SrPbRu<sub>2</sub>O<sub>6</sub> [I-42m] by r2SCAN => net moment 0.40 μB per atom
NiPt [C2/m] by PBEsol => net moment 0.56 μB per atom [experiment: NiPt (disordered, Fm-3m): saturation moment per atom 0.25 μB (disordered, vibrating sample magnetometer)]
FeCoNi<sub>2</sub>B<sub>2</sub> [Fmm2] by LDA => net moment 0.42 μB per atom
Mn3W [Fm-3m] by PBEsol (remark: doubtful) => net moment 0.74 μB per atom
Heusler Co<sub>2</sub>MnSi(110), film thickness 7.9 Å by PBEsol => net moment 1.09 μB per atom
PtNi<sub>2</sub>(001) [Immm], film thickness 11.6 Å by r2SCAN => net moment 0.71 μB per atom
VRh<sub>2</sub>Sn [I4/mmm] by PBEsol => net moment 0.29 μB per atom
CoF3 [R-3c], (10-10) surface, 5.9 Å film by PBE (remark: not the ground state) => net moment 1.00 μB per atom
ordered FeGe<sub>0.5</sub>Si<sub>0.5</sub> [P2<sub>1</sub>] by PBE => net moment 0.50 μB per atom [experiment: FeGe0.5Si0.5 (alloy, P213): saturation moment per atom 0.1 μB (polycrystal, spontaneous moment)]
Co<sub>3</sub>Pt<sub>2</sub>Cu<sub>3</sub>Al<sub>8</sub> [Pmm2] by SCAN => net moment 0.14 μB per atom
nickel, (0001) slab, around 12 angstroms thick, outermost nickel swapped out for gold by LDA => net moment 0.38 μB per atom
CoNiSi(110) [F-43m], film thickness 7.6 Å by PBE => net moment 0.29 μB per atom
NiFe [C2/m] by r2SCAN => net moment 1.72 μB per atom [experiment: NiFe (alloy, Fm-3m): saturation moment per atom 1.64 μB (magnetic induction)]
CdI2-type ferrous bromide [P-3m1], 2D form, 5-layer by LDA => net moment 1.33 μB per atom
full-Heusler MnNi<sub>2</sub>Sb by PBE => net moment 0.96 μB per atom [experiment: saturation moment per atom 0.825 μB]
B2 CoFe [Pm-3m], (110) surface, 8.0 Å film by PBE => net moment 2.25 μB per atom